formula & symmetry & system & measured & method & remark & result \\
\hline
Rb2SrPbBr6 & P21/c & -2.4% uniaxial strain along [100] & - & DFT-PBE & - & mean electron effective mass 0.39 electron masses \\
barium orthotitanate & I4/mmm & - & - & CHGNet 0.3.0 (machine-learned potential) & - & shear modulus (Hill average) 43.38 GPa; Young's modulus (Hill average) 111.8 GPa; elastic constant C11 162.4 GPa; elastic constant C12 55.88 GPa; elastic constant C13 59.54 GPa; elastic constant C33 123.0 GPa \\
ordered Mg$_{0.125}$Zn$_{0.875}$O & P3m1 & - & - & DFT-PBE & - & lattice constant a 3.290 Å; lattice constant c 21.13 Å; density 5.114 g/cm³; mean distance to the nearest neighbour 2.001 Å \\
ScHfCu$_2$ & P4/mmm & - & - & DFT (r2SCAN) & - & volume 17 Å³ per atom \\
ordered Mg$_{0.375}$Zn$_{0.625}$Se$_{0.25}$Te$_{0.75}$ & R3m & - & - & PET-OMat-S (machine-learned potential) & without LO-TO splitting & highest zone-center phonon frequency 287 cm⁻¹ \\
Ba$_2$TaSnO$_6$ & P4/mmm & - & - & SevenNet-l3i5 (machine-learned potential) & - & formation energy -2.5 eV per atom \\
TaNbC & P3m1 & P3m1 order with 10% unlike pairs & - & DFT-PBE & - & density 11.27 g/cm³; mean distance to the nearest neighbour 2.195 Å; lattice constant a 3.127 Å; lattice constant c 24.88 Å \\
ordered Ga$_{2.5}$Al$_{2.5}$C$_3$P & P3m1 & - & - & MACE-MPA-0 (machine-learned potential) & - & lowest optical phonon at the zone centre (negative if imaginary) 38.57 cm⁻¹ \\
lutetium oxide & P$\bar{4}$m2 & - & Lu2O3 (Mn2O3 type, Ia-3): shear modulus 69.31 GPa (polycrystal, 293 K, 96% dense, resonance); Lu2O3 (cubic, Ia-3): Young's modulus 180 GPa & DFT-PBEsol & - & shear modulus (Hill average) 48.44 GPa; Young's modulus (Hill average) 128.7 GPa; elastic constant C11 205.8 GPa; elastic constant C12 125.6 GPa; elastic constant C13 58.05 GPa \\
ordered Ga$_{0.6}$In$_{0.4}$Sb & R3m & - & - & DFT (r2SCAN) & doubtful & density of states within about 0.2 eV of the Fermi level 0.013 states/eV per atom \\
m-hafnium oxide & - & +0.75% biaxial strain parallel to (001) & - & DFT-PBEsol & - & mean electron effective mass 1.30 electron masses \\
Sn$_2$Si$_2$CGe$_3$ & Pm & - & - & DFT-PBEsol & - & density of states within about 0.2 eV of the Fermi level 0.059 states/eV per atom \\
CaGa$_2$P$_2$ & P6$_3$/mmc & +1.6% biaxial strain parallel to (0001) & - & DFT-PBE & - & lowest optical phonon at the zone centre (negative if imaginary) 56.27 cm⁻¹ \\
AlBN2 & P3m1 & - & - & DFT (LDA) & doubtful & mean electron effective mass 0.77 electron masses \\
orthorhombic indium monosulfide & Pnnm & input structure in space group P21/c & density 5.18 g/cm³, a = 4.443, b = 10.642, c = 3.94 Å (diffraction, on the paper's own axes) & DFT-PBEsol & - & density 5.292 g/cm³; mean distance to the nearest neighbour 2.517 Å; lattice constant a 4.361 Å; lattice constant b 10.70 Å; lattice constant c 3.950 Å; shortest distance from In to another atom 2.517 Å \\
CuZn$_2$GaS$_4$ & I$\bar{4}$2m & - & - & DFT (r2SCAN) & without LO-TO splitting & highest zone-center phonon frequency 354 cm⁻¹ \\